Calculations on Li₂Bi₂Se₃S (Imm2, no. 44) with DFT-LDA yield a formation energy of -0.73 eV/atom.
Calculations on zinc-blende InAs (F-43m) (+1% uniaxial strain along [001]) with PBE+D3(BJ)+SOC yield a volume of 29.2 Å³/atom. In the lab, unstrained InAs (F-43m) shows a volume of 27.79 Å³/atom (diffraction).
Calculations on Mg3Cd (Pm-3m) (+2.4% uniaxial strain along [001]) with RPBE yield a density of states within about 0.2 eV of the Fermi level of 0.424 states/eV per atom, a mean Fermi velocity of 10.48 10⁵ m/s, an energy relative to the unstrained cell of 1.956 meV/atom and a uniaxial stress, positive in tension of 0.924 GPa.
With PBE+D3(BJ), we obtain for W₄S₅Se₃ (P3m1, no. 156) (-1% biaxial strain in the (0001) plane) a computed band gap of 0.48 eV.
With DFT-LDA, we obtain for HfZrS4 (P-3m1) (+0.8% biaxial strain in the (0001) plane) a volume of 21.2 Å³/atom.
Calculations on Hf₂ZrTiO₈ (Amm2, no. 38) with SevenNet-l3i5 (machine-learned potential) yield a formation energy of -3.28 eV/atom.
With DFT (PBE), we obtain for MoCo₃Ge₄ (R3, no. 146) (remark: doubtful: it includes the strain energy of another functional's geometry) a formation energy of 0.03 eV/atom.
Calculations on Ge₂SSe (R-3m, no. 166) with DFT (PBEsol) yield a shear modulus (Hill average) of 51.37 GPa, a Young's modulus (Hill average) of 123.4 GPa, an elastic constant C11 of 133.5 GPa, an elastic constant C12 of 28.11 GPa, an elastic constant C13 of 45.84 GPa and an elastic constant C33 of 113.2 GPa.